Calculated properties

Crystal	Space group	Case	Method	Remark	Result	experimental value
Sr₂TeCl₂	R3̄m	-	r²SCAN+D3(BJ)	-	C13 10.12 GPa; C33 18.22 GPa; C44 6.47 GPa; Hill-averaged Poisson ratio 0.280	-
Rh₂AgCu₃	P4/mmm	-	DFT-r2SCAN	-	C13 160.9 GPa; C33 180.4 GPa; C44 94.05 GPa; largest on-site spin moment 0.732 μ_B; Hill-averaged Poisson ratio 0.365; longitudinal sound velocity v_l (polycrystalline) 4.791 km s⁻¹	-
ReCoGe	P-62m	-	DFT-PBEsol	-	C13 186.2 GPa; C33 413.1 GPa; C44 118.9 GPa; largest on-site spin moment 0.393 μ_B; Hill-averaged Poisson ratio 0.310; longitudinal sound velocity v_l (polycrystalline) 5.530 km s⁻¹	-
CaAgAs	P-6m2	-	DFT-PBEsol	-	C13 20.79 GPa; C33 79.59 GPa; C44 17.83 GPa; Hill-averaged Poisson ratio 0.312; longitudinal sound velocity v_l (polycrystalline) 4.156 km s⁻¹; transverse elastic wave velocity in the polycrystal 2.174 km s⁻¹	-
Sr2NiPd	P63/mmc	-	DFT-PBEsol	-	C13 8.19 GPa; C33 33.67 GPa; C44 4.64 GPa; largest on-site spin moment 0.163 μ_B; Hill-averaged Poisson ratio 0.314	-
Y₂PdZn	P4/mmm	-	DFT-PBEsol	-	C13 57.44 GPa; C33 113.0 GPa; C44 35.99 GPa; Hill-averaged Poisson ratio 0.308; longitudinal sound velocity v_l (polycrystalline) 4.322 km s⁻¹; transverse elastic wave velocity in the polycrystal 2.277 km s⁻¹	-
Fe₃SiTe₂	P6₃/mmc	-	r²SCAN+rVV10	-	C13 12.49 GPa; C33 50.66 GPa; C44 12.55 GPa; largest on-site spin moment 2.762 μ_B; Hill-averaged Poisson ratio 0.310	-
CaCrF₆	R3̄	-	DFT-PBEsol	-	C13 5.45 GPa; C33 33.19 GPa; C44 19.00 GPa; largest on-site spin moment 1.688 μ_B; Hill-averaged Poisson ratio -0.101; longitudinal sound velocity v_l (polycrystalline) 2.985 km s⁻¹	-
NbMn₄Mo₅	P4/mmm	-	DFT-r2SCAN	doubtful	C13 112.9 GPa; C33 214.0 GPa; C44 50.20 GPa; largest on-site spin moment 2.863 μ_B; Hill-averaged Poisson ratio 0.348; longitudinal sound velocity v_l (polycrystalline) 5.009 km s⁻¹	-
Li₂TaBiO₆	R3	-	DFT-PBEsol	-	C13 78.43 GPa; C33 228.1 GPa; C44 94.81 GPa; median photon energy hν for optical transitions 5.474 eV; Hill-averaged Poisson ratio 0.219; longitudinal sound velocity v_l (polycrystalline) 5.505 km s⁻¹	-
V₆NiBi₂	P6̄2m	at the lattice parameters of Ti₆NiBi₂	DFT-r2SCAN	doubtful	C13 41.59 GPa; C33 77.86 GPa; C44 40.42 GPa; largest on-site spin moment 2.123 μ_B; Hill-averaged Poisson ratio 0.294; longitudinal sound velocity v_l (polycrystalline) 3.516 km s⁻¹	-
CuPt₄Ni₃	I4/mmm	-	DFT-PBEsol	-	C13 199.8 GPa; C33 295.1 GPa; C44 125.7 GPa; largest on-site spin moment 0.705 μ_B; Hill-averaged Poisson ratio 0.328; longitudinal sound velocity v_l (polycrystalline) 4.747 km s⁻¹	-
Sr₂AsI	R3̄m	-	HISS	-	C13 16.26 GPa; C33 43.44 GPa; C44 16.21 GPa; Hill-averaged Poisson ratio 0.240; longitudinal sound velocity v_l (polycrystalline) 3.497 km s⁻¹; transverse elastic wave velocity in the polycrystal 2.045 km s⁻¹	-
BiTlF₆	R3̄	-	DFT-r2SCAN	-	C13 19.69 GPa; C33 52.18 GPa; C44 23.35 GPa; longitudinal sound velocity v_l (polycrystalline) 2.180 km s⁻¹; transverse elastic wave velocity in the polycrystal 1.277 km s⁻¹; Debye temperature Θ_D from the average sound velocity 163.8 K	-
CaSn2S3	P-3m1	-	DFT-PBEsol	-	C13 47.41 GPa; C33 94.13 GPa; C44 49.73 GPa; Hill-averaged Poisson ratio 0.269; longitudinal sound velocity v_l (polycrystalline) 4.930 km s⁻¹; transverse elastic wave velocity in the polycrystal 2.773 km s⁻¹	-
MgCdZnSe₃	P6₃mc	-	DFT-PBEsol	-	C13 37.17 GPa; C33 93.23 GPa; C44 14.51 GPa; Hill-averaged Poisson ratio 0.353; longitudinal sound velocity v_l (polycrystalline) 4.019 km s⁻¹; transverse elastic wave velocity in the polycrystal 1.913 km s⁻¹	-
VCu	P4/mmm	-	DFT-PBEsol	-	C13 161.8 GPa; C33 253.6 GPa; C44 119.8 GPa; Hill-averaged Poisson ratio 0.384; longitudinal sound velocity v_l (polycrystalline) 5.643 km s⁻¹; transverse elastic wave velocity in the polycrystal 2.451 km s⁻¹	-
Al4GaSb5	I-4	-	DFT-PBEsol	-	C13 39.93 GPa; C33 80.57 GPa; C44 37.23 GPa; Hill-averaged Poisson ratio 0.269; estimated Vickers hardness (empirical correlation) 4.410 GPa; longitudinal sound velocity v_l (polycrystalline) 4.545 km s⁻¹	-
Mg₃STe₂	P3m1	-	GAM	-	C13 22.95 GPa; C33 63.48 GPa; C44 13.28 GPa; Hill-averaged Poisson ratio 0.316; longitudinal sound velocity v_l (polycrystalline) 4.156 km s⁻¹; transverse elastic wave velocity in the polycrystal 2.158 km s⁻¹	-
UCoSb₂	P4/nmm	-	DFT-PBEsol	not the ground state	C13 61.10 GPa; C33 148.3 GPa; C44 26.52 GPa; largest on-site spin moment 1.185 μ_B; Hill-averaged Poisson ratio 0.325; longitudinal sound velocity v_l (polycrystalline) 3.811 km s⁻¹	-
Co₃AuAl₄	P3m1	-	rVV10	-	C13 73.93 GPa; C33 225.3 GPa; C44 31.85 GPa; largest on-site spin moment 1.361 μ_B; Hill-averaged Poisson ratio 0.362; longitudinal sound velocity v_l (polycrystalline) 4.902 km s⁻¹	-
Li2MgCdP2	P-4m2	-	DFT-PBEsol	-	C13 31.59 GPa; C33 109.6 GPa; C44 42.13 GPa; Hill-averaged Poisson ratio 0.214; longitudinal sound velocity v_l (polycrystalline) 5.896 km s⁻¹; transverse elastic wave velocity in the polycrystal 3.558 km s⁻¹	-
Sr₃Bi₂O₄Te₂	R3̄m	-	HSE06+D3(BJ)	-	C13 36.10 GPa; C33 85.46 GPa; C44 30.36 GPa; Hill-averaged Poisson ratio 0.295; longitudinal sound velocity v_l (polycrystalline) 3.775 km s⁻¹; transverse elastic wave velocity in the polycrystal 2.037 km s⁻¹	-
BaTaP₂	R3̄m	-	DFT-r2SCAN	-	C13 64.36 GPa; C33 178.5 GPa; C44 78.34 GPa; Hill-averaged Poisson ratio 0.248; longitudinal sound velocity v_l (polycrystalline) 4.812 km s⁻¹; transverse elastic wave velocity in the polycrystal 2.785 km s⁻¹	-
W₂CoPt₉	P4/mmm	-	DFT-PBEsol	-	C13 238.2 GPa; C33 387.3 GPa; C44 142.7 GPa; largest on-site spin moment 1.868 μ_B; Hill-averaged Poisson ratio 0.329; longitudinal sound velocity v_l (polycrystalline) 4.608 km s⁻¹	-
HfPt2Ni	I4/mmm	-	GAM	-	C13 152.1 GPa; C33 272.7 GPa; C44 126.0 GPa; Hill-averaged Poisson ratio 0.286; longitudinal sound velocity v_l (polycrystalline) 4.289 km s⁻¹; transverse elastic wave velocity in the polycrystal 2.347 km s⁻¹	-
MnCo₂PtNi₄	P4/mmm	-	DFT-PBEsol	-	C13 161.0 GPa; C33 310.7 GPa; C44 143.3 GPa; largest on-site spin moment 2.863 μ_B; Hill-averaged Poisson ratio 0.290; longitudinal sound velocity v_l (polycrystalline) 5.600 km s⁻¹	-
Co2TaAl	P4/mmm	-	DFT-r2SCAN	-	C13 154.9 GPa; C33 345.5 GPa; C44 124.7 GPa; Hill-averaged Poisson ratio 0.295; longitudinal sound velocity v_l (polycrystalline) 5.760 km s⁻¹; transverse elastic wave velocity in the polycrystal 3.108 km s⁻¹	-
Rh₇Ni₂	P3̄1m	-	DFT-r2SCAN	-	C13 131.0 GPa; C33 453.4 GPa; C44 111.2 GPa; largest on-site spin moment 0.934 μ_B; Hill-averaged Poisson ratio 0.272; longitudinal sound velocity v_l (polycrystalline) 6.051 km s⁻¹	-
AlB2-type CrB₂	-	-	DFT-HSE06	-	C13 62.30 GPa; C33 392.7 GPa; C44 168.4 GPa; largest on-site spin moment 2.477 μ_B; Hill-averaged Poisson ratio 0.144; longitudinal sound velocity v_l (polycrystalline) 9.977 km s⁻¹	C13 119.7 GPa (single crystal, 300 K, rectangular parallelepiped resonance), C33 343.3 GPa (single crystal, 300 K, rectangular parallelepiped resonance), C44 143.1 GPa (single crystal, 300 K, rectangular parallelepiped resonance), ordered moment 0.5 μB (hexagonal C32 (AlB2-type), single crystal, for Cr, neutron scattering), Poisson's ratio 0.207 (300 K, Hill average of measured elastic constants)
CaZnGe₂O₆	R3̄	-	DFT-HSE06	-	C13 37.00 GPa; C33 183.4 GPa; C44 31.49 GPa; Hill-averaged Poisson ratio 0.283; longitudinal sound velocity v_l (polycrystalline) 6.643 km s⁻¹; transverse elastic wave velocity in the polycrystal 3.653 km s⁻¹	-
In3ScO6	R-3	on the lattice of Y3ScO6	DFT-PBEsol	-	C13 77.32 GPa; C33 148.7 GPa; C44 61.17 GPa; Hill-averaged Poisson ratio 0.295; longitudinal sound velocity v_l (polycrystalline) 5.563 km s⁻¹; transverse elastic wave velocity in the polycrystal 2.997 km s⁻¹	-